First-principles data

At the DFT (PBEsol) level, HgCdMg2Te4 (P3m1, No. 156) (biaxially strained by +1% in the (0001) plane) shows a volume of 34.3 Å³ per atom.
At the rVV10 level, SiTe2 (Ibam, No. 72) shows a volume of 34.6 Å³ per atom.
At the vdW-DF3-opt1 level, Ni2IrLa2 (Immm, No. 71) shows a volume of 19.3 Å³ per atom.
At the PET-OMat-S (machine-learned potential) level, Pd2PtSc (P4/mmm, No. 123) (at a pressure of 15 GPa) shows a volume of 14.9 Å³ per atom.
At the HSE06 hybrid DFT level, WTiSiC3 (P3m1) shows a volume of 12.0 Å³ per atom.
According to HSE06 hybrid DFT, Nb6C2ON3 (Cm, No. 8) (biaxially strained by +1.2% in the (001) plane) has a volume of 11.7 Å³ per atom.
At the r2SCAN meta-GGA level, AuNCO (R-3, No. 148) (at a pressure of 4 GPa) shows a volume of 15.6 Å³ per atom.
When NbC (Fm-3m) is measured, the volume is 11.16 Å³/atom (diffraction). At the rSCAN level, B1 NbC shows a volume of 11.2 Å³ per atom.
At the PET-OMAD-S (machine-learned potential) level, TlIO3 (R3m, No. 160) shows a volume of 17.5 Å³ per atom.
At the SCAN+rVV10 level, YOI (Pmmn, No. 59) shows a volume of 26.8 Å³ per atom.
According to HISS, Sn7Si5C2 (R3m, No. 160) has a volume of 22.9 Å³ per atom.
Measurements on NbO (Pm-3m) find a volume of 12.44 Å³/atom (diffraction). According to TM, NbO (R-3m, No. 166) has a volume of 10.9 Å³ per atom.
According to rev-vdW-DF2, Cd3Mg2STe4 (R3m, No. 160) has a volume of 33.3 Å³ per atom.
At the DFT (PBEsol) level, HfTaSi2P2 (P4mm, No. 99) shows a volume of 15.5 Å³ per atom.
At the MACE-MPA-0 (machine-learned potential) level, MgRb2Cl4 (I4/mmm, No. 139) shows a volume of 30.2 Å³ per atom.
According to r2SCAN meta-GGA, W3Ta2N5 (P-6m2, No. 187) has a volume of 10.4 Å³ per atom.
According to DFT (PBEsol), GaInSb2 (Pmn2_1, No. 31) has a volume of 31.5 Å³ per atom.
According to optPBE-vdW, NiCrBaAs2 (I-4m2, No. 119) (at a pressure of 12 GPa) has a volume of 18.5 Å³ per atom.
According to EAM (force field), FePt2Ni (Cmmm) has a volume of 12.7 Å³ per atom.
According to DFT (PBEsol), TaNaK2O8 (I-42m, No. 121) has a volume of 14.0 Å³ per atom.
At the r2SCAN meta-GGA level, BiYMn2O6 (R3, No. 146) shows a volume of 11.8 Å³ per atom.
According to MS1, BiNb6Sb (Pm-3, No. 200) has a volume of 18.6 Å³ per atom.
According to DFT (PBEsol), Sn5GeS2Se2Te2 (Cm, No. 8) has a volume of 26.2 Å³ per atom.
When unstrained GaFe3 (Pm-3m) is measured, the volume is 12.45 Å³/atom (diffraction). At the HSE06 hybrid DFT level, D019 GaFe3 (P6_3/mmc, No. 194) (biaxially strained by +0.8% in the (10-10) plane) (remark: doubtful) shows a volume of 13.2 Å³ per atom.
At the r2SCAN meta-GGA level, CdSbP (P1, No. 1) shows a volume of 26.8 Å³ per atom.
At the DFT (PBEsol) level, LiRhNiIn (F-43m) shows a volume of 13.8 Å³ per atom.
According to vdW-DF3-opt2, ZnHg3S4 (R3m, No. 160) has a volume of 24.5 Å³ per atom.
At the r2SCAN meta-GGA level, Ga5RuLa (P4/mmm, No. 123) shows a volume of 19.5 Å³ per atom.
Experiment gives Au (Fm-3m) a volume of 16.96 Å³/atom (diffraction). At the r2SCAN meta-GGA level, Au (Im-3m) shows a volume of 17.7 Å³ per atom.
According to DFT-LDA, AlB2P3 (P3m1) (+0.75% uniaxial strain along [0001]) has a volume of 14.0 Å³ per atom.
At the HSE06 hybrid DFT level, InAl3Te4 (I-42m, No. 121) shows a volume of 28.9 Å³ per atom.
At the MACE-MPA-0 (machine-learned potential) level, LaCo2B2 (I4/mmm) (-1% biaxial strain in the (001) plane) shows a volume of 13.0 Å³ per atom.